| crystal | symmetry | case | experiment | theory | remark | result |
|---|---|---|---|---|---|---|
| Na3TaF8 | C2/c | +1% biaxial strain in the (100) plane | unstrained Na3TaF8 (C2/c): volume = 12.42 Å³/atom (diffraction) | r²SCAN | - | mean atomic volume 12.2 Å³ per atom |
| Ta3Mn5Co3Zn | P3m1 | - | - | r²SCAN | doubtful | magnetization M 0.21 μB/atom |
| Rb2Li2RhO4 | C2/m | - | - | GGA-PBEsol | - | formation enthalpy -1.41 eV atom⁻¹ |
| layered lithium titanium disulfide | P-3m1 | - | - | optB88-vdW | doubtful: it includes the strain energy of another functional's geometry | formation enthalpy -1.65 eV atom⁻¹ |
| Sr2ZnO3 | P-3m1 | constrained to the Ca2ZnO3 lattice | - | SevenNet-0+D3(BJ) (machine-learned potential) | - | C44 92.26 GPa; Poisson's ratio (Hill) 0.414; polycrystalline longitudinal sound velocity 6.497 km s⁻¹; aggregate shear-wave velocity V_S 2.486 km s⁻¹; Debye temperature from elastic constants 363.8 K |
| BaFeSbO6 | P312 | alternating spin-up and spin-down (0001) planes | - | HSE | - | magnetization M 0.00 μB/atom |
| Y2SeO6 | I-42m | - | - | AM05 | - | electron effective mass 0.95 m0 |
| Pd5Li2Sb | I4/mmm | - | - | PET-OMat-S (machine-learned potential) | - | frequency of the lowest Γ-point optical mode (negative values denote imaginary frequencies) 79.61 1/cm |
| RbVS2 | R-3m | - | - | HSE | doubtful | computed VBM–CBM gap 1.98 eV |
| CsBi2NbSe6 | C2/m | - | - | mBEEF | doubtful: it includes the strain energy of another functional's geometry | formation enthalpy -0.60 eV atom⁻¹ |
| C6H4Br2S | P2_1/c | at p = 1 GPa | - | rVV10 | - | harmonic mean of the directional hole effective masses 2.150 m0 |
| Nb4W2CoAl | R-3m | - | - | HSE | - | magnetization M 0.23 μB/atom |